First-principles data

Compound, Space group, Functional, Result, measured
Co(O2)F2, "P2/c, monoclinic", HSE06, max abs(m) in Co atomic spheres 2.66 μB; max abs(m) in O atomic spheres 0.56 μB, -
MnV3Sb2(PO4)6, "P1, triclinic", HSE06, max abs(m) in Mn atomic spheres 4.12 μB; max abs(m) in V atomic spheres 1.55 μB, -
BaRuO4Br, C2/m, HSE06, max abs(m) in Ru atomic spheres 0.38 μB; max abs(m) in O atomic spheres 0.12 μB, -
MnSn2I6, P-31m, HSE06, max abs(m) in Mn atomic spheres 4.64 μB, -
TlNpVBr6, "P-31c, trigonal", HSE06, max abs(m) in Np atomic spheres 3.77 μB; max abs(m) in V atomic spheres 2.59 μB, -
MgMn3(P2O7)2, "P21/c, monoclinic", HSE06, max abs(m) in Mn atomic spheres 4.23 μB, -
Mg5FeCl12, "C2/m, monoclinic", HSE06, max abs(m) in Fe atomic spheres 3.62 μB, -
RbFeTeO6, "P312, trigonal", HSE06, max abs(m) in Fe atomic spheres 2.74 μB, -
Ac2MgRhO6, "P21/c, monoclinic", HSE06, max abs(m) in Rh atomic spheres 0.57 μB, -
Co2HAsO6, "P1, triclinic", HSE06, max abs(m) in Co atomic spheres 3.05 μB; max abs(m) in O atomic spheres 0.16 μB, -
Ni5SbP, "P4/mmm, tetragonal", HSE06, max abs(m) in Ni atomic spheres 0.30 μB, -
C12H16Cl2CuN4O4, "P21/c, monoclinic", HSE06, max abs(m) in Cu atomic spheres 0.76 μB, -
CrMoSiO6, "P42nm, tetragonal", HSE06, max abs(m) in Cr atomic spheres 2.40 μB; max abs(m) in Mo atomic spheres 0.56 μB, -
CuNi3Se4, "P-4m2, tetragonal", HSE06, max abs(m) in Ni atomic spheres 1.42 μB, -
Sr3Ca5Co4Fe4O24, P1, HSE06, max abs(m) in Fe atomic spheres 3.44 μB; max abs(m) in Co atomic spheres 2.80 μB; max abs(m) in O atomic spheres 0.22 μB, -
KCuRu2O8, R-3, HSE06, max abs(m) in Cu atomic spheres 0.80 μB; max abs(m) in Ru atomic spheres 0.66 μB; max abs(m) in O atomic spheres 0.14 μB, -
FeScO3, "P63/mmc, hexagonal", HSE06, max abs(m) in Fe atomic spheres 3.86 μB, "FeScO3 (R3c): ordered moment 3.71 μB (for Fe, 5 K, neutron powder diffraction)"
NaCoCrF6, P-31c, HSE06, max abs(m) in Co atomic spheres 2.66 μB; max abs(m) in Cr atomic spheres 2.44 μB, -
NaMgMn2O4, P-1, HSE06, max abs(m) in Mn atomic spheres 4.24 μB, -
V3(PO4)4, "P21/c, monoclinic", HSE06, max abs(m) in V atomic spheres 0.80 μB, -
Na3Li3Fe2F12, "Ia-3d, cubic", HSE06, max abs(m) in Fe atomic spheres 4.14 μB, -
Co2NiGe2, "Pmma, orthorhombic", HSE06, max abs(m) in Co atomic spheres 1.30 μB; max abs(m) in Ni atomic spheres 0.41 μB, -
PuVO3, "P-1, triclinic", HSE06, max abs(m) in Pu atomic spheres 4.40 μB; max abs(m) in V atomic spheres 1.49 μB, -
Sc6PTe5, "C2/m, monoclinic", HSE06, max abs(m) in Sc atomic spheres 0.12 μB, -